Simulation summary

At the r²SCAN level, antiperovskite Ca3SnO (space group Pm-3m, #221) shows a unit cell dimension a of 4.827 Å, a calculated density of 3.765 g/cm3, an average nearest-neighbor distance ⟨dNN⟩ of 2.613 Å, a minimum distance from Ca to its nearest neighbors of 2.413 Å and a distance from Ca to its farthest first-shell neighbor of 2.413 Å. In experiments on it, a = 4.83 Å (cubic antiperovskite).
According to GGA-PBE, M'-YTaO4 (space group P2/c) (+2% biaxial strain in the (010) plane) has an average volume per atom of 13 A^3/atom. In experiments on unstrained YTaO4 (P2/c), the volume is 12.21 Å³/atom (diffraction).
According to GGA-PBEsol, bismuth antimonide (BiSb) (space group R3m, #160) (+3% biaxial strain in the (11-20) plane) has a lowest ω_opt(Γ) (< 0 if imaginary) of 85.30 cm^-1.
According to PET-OMAD-S+D3(BJ) (machine-learned potential), beta-diantimony tetroxide (-1.5% uniaxial strain along [100]) has an elastic strain energy of 2.013 meV/atom and a uniaxial stress σ (positive in tension) of -3.483 GPa.
At the PBE0 level, cubic SrTiO3 (space group Pm-3m) (+3% uniaxial strain along [111]) shows a theoretical energy band gap of 3.9 eV. Measurements on unstrained SrTiO3 (Pm-3m) find a band gap of 3.2 eV (bulk).
At the rev-vdW-DF2 level, ZrPtS4 (space group P2/m) shows a theoretical direct gap Eg,dir of 0.827 eV.
According to PET-MAD-S 1.6 (machine-learned potential), AgAsS2 (space group R-3, #148) (-1% biaxial strain in the (0001) plane) has an average volume per atom of 22 A^3/atom. In the lab, unstrained AgAsS2 (R-3) shows a volume of 21.44 Å³/atom (diffraction).
At the GGA-PBEsol level, AgCuGa2Se4 (space group I-4, #82) (-2.25% uniaxial strain along [110], other dimensions held) shows an elastic strain energy of 4.003 meV/atom and a uniaxial stress σ (positive in tension) of -2.471 GPa.
At the HSE06@PBE level, ordered In0.5Ga0.25Al0.25N (space group P3m1, #156) (-1% biaxial strain in the (0001) plane) shows a theoretical direct gap Eg,dir of 1.477 eV.
According to GGA-PBE, TiMo2C3 (space group P-6m2, #187) (+1.5% biaxial strain in the (0001) plane) has a density of electronic states g(E) within roughly 0.4 eV on either side of the Fermi level of 0.456 states/eV per atom, an elastic strain energy of 8.472 meV/atom and an average in-plane stress (tensile positive) of 8.994 GPa.
According to GGA-PBE, Heusler Ni2MnSn (space group Fm-3m) has a formation energy per atom of -0.2 eV atom⁻¹. When Ni2MnSn (Fm-3m) is measured, the formation enthalpy is -118.8 kJ/mol (298 K, direct reaction calorimetry).
At the r2SCAN+D4 level, ordered In0.5Al0.5Sb (space group P3m1, #156) shows an average volume per atom of 32 A^3/atom.